Ga1 Na1 Te2 (Pmc21) was studied in r²SCAN (remark: without LO-TO splitting), where its maximum zone-center phonon frequency (no LO-TO splitting) equals 230 cm⁻¹.
B3 Cu1 S3 Se1 (C2/m) was studied in r²SCAN (remark: without LO-TO splitting), where its maximum zone-center phonon frequency (no LO-TO splitting) equals 976 cm⁻¹.
Within r²SCAN+rVV10, B2 O4 Sr1 (Pbcn) (remark: without LO-TO splitting) is found to have a maximum zone-center phonon frequency (no LO-TO splitting) of 1598 cm⁻¹.
Within r²SCAN, KNa3Ba4Mg4Ga4Se16 (I-4) (remark: without LO-TO splitting) is found to have a maximum zone-center phonon frequency (no LO-TO splitting) of 340 cm⁻¹.
AgHg3Cl3 (P4/mmm) was studied in HSEsol (remark: without LO-TO splitting), where its maximum zone-center phonon frequency (no LO-TO splitting) equals 283 cm⁻¹.
Al1 Cr2 O12 V3 (C2/m) was studied in r²SCAN+U (remark: without LO-TO splitting), where its maximum zone-center phonon frequency (no LO-TO splitting) equals 959 cm⁻¹.
rhombohedral BaTiO3 (R3m) was studied in r²SCAN (remark: without LO-TO splitting), where its maximum zone-center phonon frequency (no LO-TO splitting) equals 544 cm⁻¹. In experiments on BaTiO3 (R3m), the highest zone-centre phonon is 522 cm⁻¹ (single crystal, Raman scattering).
Within r²SCAN0, Mg2 O3 Sr1 (Immm) (remark: without LO-TO splitting) is found to have a maximum zone-center phonon frequency (no LO-TO splitting) of 581 cm⁻¹.
Within r²SCAN+U, orthorhombic perovskite NaMnF3 (remark: without LO-TO splitting) is found to have a maximum zone-center phonon frequency (no LO-TO splitting) of 468 cm⁻¹.
Within r²SCAN, hexagonal Gd2O3 (remark: without LO-TO splitting) is found to have a maximum zone-center phonon frequency (no LO-TO splitting) of 475 cm⁻¹. Experiment gives Gd2O3 (Ia-3) a highest zone-centre phonon of 569 cm⁻¹ (powder, Raman).
Within r²SCANh, O6 Po1 Ti2 (C2/m) (remark: without LO-TO splitting) is found to have a maximum zone-center phonon frequency (no LO-TO splitting) of 753 cm⁻¹.
Within r²SCANh, BeZnP4 (P212121) (remark: without LO-TO splitting) is found to have a maximum zone-center phonon frequency (no LO-TO splitting) of 598 cm⁻¹.